formula, space group, functional, result, experimental value
SrHOBr, P63mc, WC, elastic stiffness coefficient c13 19.51 GPa; elastic stiffness coefficient c33 65.25 GPa; elastic stiffness coefficient c44 7.92 GPa; Poisson's ratio (Hill) 0.337; longitudinal sound velocity vl (polycrystalline) 3.763 km s⁻¹; vt (polycrystal) 1.867 km s⁻¹, -
KCo2Se2, I4/mmm, DFT-PBEsol, elastic stiffness coefficient c13 31.77 GPa; elastic stiffness coefficient c33 56.37 GPa; elastic stiffness coefficient c44 24.80 GPa; maximum spin magnetic moment on a single atom 0.776 Bohr magnetons; Poisson's ratio (Hill) 0.256; longitudinal sound velocity vl (polycrystalline) 3.977 km s⁻¹, "ordered moment = 0.72 μB (single crystal, for Co, SQUID-VSM magnetisation)"
CaYRh2, P4/mmm, DFT-PBEsol, elastic stiffness coefficient c13 64.46 GPa; elastic stiffness coefficient c33 134.4 GPa; elastic stiffness coefficient c44 37.20 GPa; Poisson's ratio (Hill) 0.320; longitudinal sound velocity vl (polycrystalline) 4.446 km s⁻¹; vt (polycrystal) 2.289 km s⁻¹, -
SrAu2Cu, R-3m, DFT-PBEsol, elastic stiffness coefficient c13 37.14 GPa; elastic stiffness coefficient c33 84.12 GPa; elastic stiffness coefficient c44 22.26 GPa; Poisson's ratio (Hill) 0.309; longitudinal sound velocity vl (polycrystalline) 3.165 km s⁻¹; vt (polycrystal) 1.665 km s⁻¹, -
VPtGa, I4mm, DFT-PBEsol, elastic stiffness coefficient c13 169.4 GPa; elastic stiffness coefficient c33 252.2 GPa; elastic stiffness coefficient c44 98.52 GPa; Poisson's ratio (Hill) 0.320; longitudinal sound velocity vl (polycrystalline) 5.007 km s⁻¹; vt (polycrystal) 2.575 km s⁻¹, -
LaPd2Ga, R-3m, DFT-PBEsol, elastic stiffness coefficient c13 68.42 GPa; elastic stiffness coefficient c33 115.3 GPa; elastic stiffness coefficient c44 24.91 GPa; Poisson's ratio (Hill) 0.349; longitudinal sound velocity vl (polycrystalline) 3.960 km s⁻¹; vt (polycrystal) 1.905 km s⁻¹, -
CaSn2, R-3m, DFT-PBEsol, elastic stiffness coefficient c13 23.41 GPa; elastic stiffness coefficient c33 75.55 GPa; elastic stiffness coefficient c44 30.56 GPa; Poisson's ratio (Hill) 0.231; longitudinal sound velocity vl (polycrystalline) 3.906 km s⁻¹; vt (polycrystal) 2.312 km s⁻¹, -
NiSiP2, P3m1, DFT-PBEsol, elastic stiffness coefficient c13 75.20 GPa; elastic stiffness coefficient c33 267.2 GPa; elastic stiffness coefficient c44 39.90 GPa; Poisson's ratio (Hill) 0.318; longitudinal sound velocity vl (polycrystalline) 6.887 km s⁻¹; vt (polycrystal) 3.558 km s⁻¹, -
CdZn2SeTe2, I-4m2, DFT-PBEsol, elastic stiffness coefficient c13 42.15 GPa; elastic stiffness coefficient c33 68.19 GPa; elastic stiffness coefficient c44 26.44 GPa; Poisson's ratio (Hill) 0.324; longitudinal sound velocity vl (polycrystalline) 3.681 km s⁻¹; vt (polycrystal) 1.879 km s⁻¹, -
MnCo4Ni4, I4/mmm, DFT-PBEsol, elastic stiffness coefficient c13 176.6 GPa; elastic stiffness coefficient c33 278.8 GPa; elastic stiffness coefficient c44 156.7 GPa; maximum spin magnetic moment on a single atom 2.889 Bohr magnetons; Poisson's ratio (Hill) 0.296; longitudinal sound velocity vl (polycrystalline) 6.147 km s⁻¹, -
ordered TiPtGe0.5Si0.5, R3m, DFT-PBEsol, elastic stiffness coefficient c13 113.1 GPa; elastic stiffness coefficient c33 294.0 GPa; elastic stiffness coefficient c44 60.85 GPa; Poisson's ratio (Hill) 0.325, -
Hg2Zn3S4Se, I-4m2, DFT-PBEsol, elastic stiffness coefficient c13 58.91 GPa; elastic stiffness coefficient c33 89.83 GPa; elastic stiffness coefficient c44 34.15 GPa; Poisson's ratio (Hill) 0.341; longitudinal sound velocity vl (polycrystalline) 4.081 km s⁻¹; vt (polycrystal) 2.007 km s⁻¹, -
Mg2CdHgSe4, I-42m, DFT-PBEsol, elastic stiffness coefficient c13 43.26 GPa; elastic stiffness coefficient c33 57.44 GPa; elastic stiffness coefficient c44 21.25 GPa; Poisson's ratio (Hill) 0.364, -
BaGe7P12, R-3, HISS, elastic stiffness coefficient c13 24.41 GPa; elastic stiffness coefficient c33 97.47 GPa; elastic stiffness coefficient c44 35.20 GPa; Poisson's ratio (Hill) 0.199, -
Co4Ni, I4/m, DFT-PBEsol, elastic stiffness coefficient c13 193.4 GPa; elastic stiffness coefficient c33 329.1 GPa; elastic stiffness coefficient c44 169.9 GPa; maximum spin magnetic moment on a single atom 1.654 Bohr magnetons; Poisson's ratio (Hill) 0.291; longitudinal sound velocity vl (polycrystalline) 6.483 km s⁻¹, -
ordered K0.8Na0.2At, R-3m, DFT-PBEsol, elastic stiffness coefficient c13 9.75 GPa; elastic stiffness coefficient c33 16.85 GPa; elastic stiffness coefficient c44 9.31 GPa; Poisson's ratio (Hill) 0.295; longitudinal sound velocity vl (polycrystalline) 2.045 km s⁻¹; vt (polycrystal) 1.103 km s⁻¹, -